Simulation summary

Within GGA-PBEsol, MgZnGeO$_{4}$ in Imma, no. 74 is found to have a formation energy of -1.98 eV per atom.
Ca$_{2}$CdSeO$_{6}$ in R3, no. 146 (with the lattice vectors of Ca$_{2}$CdTeO$_{6}$) was studied in HSE, where its theoretical smallest direct gap equals 2.765 eV.
Na2CaHfTe4 in P2/m was studied in LDA (remark: without LO-TO splitting), where its highest zone-center phonon equals 216 cm⁻¹.
Ru$_{3}$CuAl$_{4}$ in Pmmm, no. 47 was studied in MACE-MPA-0 (machine-learned potential) (remark: without LO-TO splitting), where its highest zone-center phonon equals 372 cm⁻¹.
NbMoN$_{2}$ in Pnnm, no. 58 was studied in HSE, where its theoretical band gap equals 0.00 eV.
Within HSE, ZrGaInAl in Pmmm, no. 47 is found to have a density of states within about 0.2 eV of the Fermi level of 0.436 states/eV per atom and a mean Fermi velocity of 6.869 10⁵ m/s.
Sr$_{2}$CaSbBrCl$_{2}$ in P4/mmm, no. 123 was studied in GGA-PBEsol (remark: doubtful: the cell and its end members may not have kept one structure), where its energy of mixing from Sr2CaSbBr3 and Sr2CaSbCl3 in the P4/mmm structure equals 1.192 meV/atom.
In the lab, Al2Se3 (Cc) shows a volume of 24.63 Å³/atom (diffraction). Al$_{2}$Se$_{3}$ in Cc, no. 9 was studied in GGA-PBEsol, where its volume equals 24.5 Å³ per atom.